HISS predicts that AlAsSSe3 (space group P1) (+0.8% [010] uniaxial strain) has a volume of 27 Å³/atom.
PET-MAD-S 1.6 (machine-learned potential) predicts that TaNbGaC (space group Pm) has a volume of 14 Å³/atom.
DFT-PBEsol predicts that delta-NbNi3 has a volume of 12 Å³/atom. When NbNi3 (Pmmn) is measured, the volume is 12.44 Å³/atom (diffraction).
PET-OMat-S (machine-learned potential) predicts that intermetallic TaCoIrNi (space group Pmmm) has a volume of 13 Å³/atom.